Q: What does DFT-r2SCAN give for ScNiPt2 (P4/mmm)?
A: The compression modulus is 198 GPa.

Q: What does r2SCAN+rVV10 give for In<sub>5</sub>Ba<sub>2</sub>As<sub>5</sub> (Pnma, #62)?
A: The degree of elongation of the equilibrium particle shape is 1.1, the flatness of the equilibrium crystal shape is 1.05, the surface area fraction of the dominant form on the equilibrium crystal shape is 39 %, the mean surface energy of the equilibrium morphology is 0.65 J/m2, the formation energy ΔE<sub>f</sub> for a 5 nm crystallite is -0.585 eV atom⁻¹ and the Wulff crystal sphericity is 0.92.

Q: What does r2SCAN+U give for Fe<sub>3</sub>LaBa<sub>2</sub>O<sub>8</sub> (P4/mmm, #123)?
A: The magnetic moment per atom is 0.00 Bohr magnetons per atom.

Q: What does DFT-r2SCAN give for the (10-11) surface of Zr5Sb3O (P63/mcm)?
A: The surface energy σ is 1.07 J/m2.

Q: What does DFT-HSE06 give for V<sub>2</sub>Al<sub>3</sub>Pr<sub>3</sub>O<sub>12</sub> (Ia-3d, #230) (remark: 4f levels left out)?
A: The calculated energy band gap is 3.17 eV.

Q: What does DFT-r2SCAN give for Fe<sub>2</sub>Te (P6<sub>3</sub>/mcm, #193)?
A: The formation energy is -0.01 eV atom⁻¹.

Q: What does r2SCAN+rVV10 give for BiSr<sub>4</sub>O<sub>7</sub> (P2<sub>1</sub>, #4)?
A: The density is 5.82 g cm⁻³, the formation energy ΔE<sub>cp</sub> relative to the most competing phases is 49 meV/atom and the cohesive energy E<sub>c</sub> is 4.90 eV atom⁻¹.

Task: estimate the DFT-r2SCAN result for ZnLiC (P-3m1, #164).
Answer: density 3.51 g cm⁻³, formation energy ΔE<sub>cp</sub> relative to the most competing phases 68 meV/atom, cohesive energy E<sub>c</sub> 3.63 eV atom⁻¹ and density of states at the Fermi level 0.29 per eV per atom

Q: What does r2SCAN+rVV10 give for Mo<sub>2</sub>SbAs<sub>3</sub>Te<sub>4</sub> (P3m1, #156)?
A: The formation energy is -0.15 eV atom⁻¹.

Q: What does r2SCAN+rVV10 give for ordered InSe<sub>0.5</sub>S<sub>0.5</sub> (P3m1, #156)?
A: The formation energy is -0.52 eV atom⁻¹.

Q: What does DFT-r2SCAN give for ZnCuLiGeO<sub>4</sub> (Pc, #7)?
A: The volume per atom is 11.3 Å^3/atom.

Q: What does DFT-r2SCAN give for a neutral O vacancy in LuBi(BO3)2 (R-3) (O-rich)?
A: The E<sub>f</sub> is 5.84 eV.

Q: What does DFT-r2SCAN give for the (001) surface of WCrSr<sub>2</sub>O<sub>6</sub> double perovskite (I4/m, #87)?
A: The surface energy σ is 1.31 J/m2.

Q: What does DFT-r2SCAN give for VS (P63/mmc)?
A: The E(lowest non-FM order) − E(FM) is -353 meV per magnetic atom.

Q: What does DFT-r2SCAN give for the (0001) surface of Cu3Zr8N8S6 (R-3m)?
A: The surface energy σ is 0.40 J/m2.

Task: estimate the HSEsol result for MgLaKTeO<sub>6</sub> (P2<sub>1</sub>/m, #11).
Answer: volume per atom 12.2 Å^3/atom

Q: What does DFT-HSE06 give for pyrochlore Ti<sub>2</sub>Y<sub>2</sub>O<sub>7</sub> (Fd-3m, #227)?
A: The calculated lowest direct bandgap is 4.52 eV.

Q: What does r2SCAN+U give for Ru<sub>4</sub>CdPb<sub>3</sub>O<sub>14</sub> (R-3m, #166)?
A: The volume per atom is 12.2 Å^3/atom.

Q: What does r2SCAN+rVV10 give for BiCsO<sub>3</sub> (C2/m, #12) (no spin)?
A: The volume per atom is 21.2 Å^3/atom.

Task: estimate the DFT-r2SCAN result for Al<sub>2</sub>Nb<sub>3</sub>Sc<sub>2</sub>Si<sub>2</sub> (Pnma, #62).
Answer: formation energy -0.58 eV atom⁻¹

Q: What does r2SCAN+rVV10 give for the (001) surface of CdMg<sub>8</sub>Na<sub>7</sub>OF<sub>23</sub> (P1, #1)?
A: The surface energy σ is 0.90 J/m2.

Task: estimate the DFT-PBEsol result for the (331) surface of WV (Fd-3m, #227).
Answer: surface energy σ 3.37 J/m2

Q: What does DFT-r2SCAN give for Ti<sub>3</sub>SrSiN<sub>2</sub> (P4/nmm, #129)?
A: The shear modulus G is 50 GPa and the Young's modulus is 122 GPa.

Q: What does r2SCAN+rVV10 give for AlSb (P42/mnm)?
A: The volume per atom is 30.7 Å^3/atom.
In experiments on AlSb (F-43m), the volume is 28.86 Å³/atom (diffraction).